{"compound": "CuPSe", "space_group": "Pbcn", "method": "DFT-HSE06", "calculated minimum direct band gap [eV]": 1.62, "calculated electronic band gap E_g with SOC included [eV]": 1.42}
{"compound": "monoclinic LaBiOS₂", "measured": "LaBiOS2 (P4/nmm): optical gap = 1.0 eV (from a Tauc plot that assumes a direct transition, at an unstated temperature, by diffuse reflectance, on a powder); LaBiOS2 (layered BiS2-type, P4/nmm): band gap = 1.1 eV (ceramic, 300 K, ultraviolet photoemission)", "method": "DFT-HSE06", "calculated minimum direct band gap [eV]": 1.28, "calculated electronic band gap E_g with SOC included [eV]": 0.82}
{"compound": "ZrTi₂O₆", "space_group": "Pnma, orthorhombic", "measured": "ZrTi2O6 (srilankite, Pbcn): density = 4.77 g/cm³", "method": "DFT-HSE06", "calculated minimum direct band gap [eV]": 4.65, "crystallographic density D_x [g/cm3]": 4.99}
{"compound": "J-phase Y₄Si₂O₇N₂", "method": "DFT-HSE06", "calculated minimum direct band gap [eV]": 5.24}